Simulation summary

## Nb6AlIn (Pm-3)
PET-MAD-S 1.6 (machine-learned potential) results
atomic volume: 18.2 Å³ per atom

## MoIr3Co2 (P-6m2)
DFT-PBEsol results
formation energy: -0.06 eV per atom

## NbMo2Te6 (P-6m2, No. 187)
rev-vdW-DF2 results
atomic volume: 26.6 Å³ per atom

## Fe3Ni2 (P-3m1, No. 164), on the lattice of Al3Ni2
DFT-r2SCAN results
magnetization M: 2.13 μB/atom
experimental value: unstrained Fe0.6Ni0.4 (alloy, Fm-3m): saturation moment per atom = 1.673 μB (5 K, SQUID magnetometry)

## Ta2NbMo6 (C2/m, No. 12)
HSE12s results
atomic volume: 16.1 Å³ per atom

## ZrCu4Zn (F-43m, No. 216)
HSE12 results
remark: without LO-TO splitting
highest-frequency Γ mode without LO–TO splitting: 328 1/cm

## Sc2MnAgC (P4/mmm)
DFT (LDA) results
remark: not the ground state; doubtful
formation energy: -0.36 eV per atom

## LaYMnRh2 (Imm2, No. 44)
optPBE-vdW results
remark: doubtful: it includes the strain energy of another functional's geometry
relative energy E_rel (reference: Pmmm ordering): -2.726 meV atom⁻¹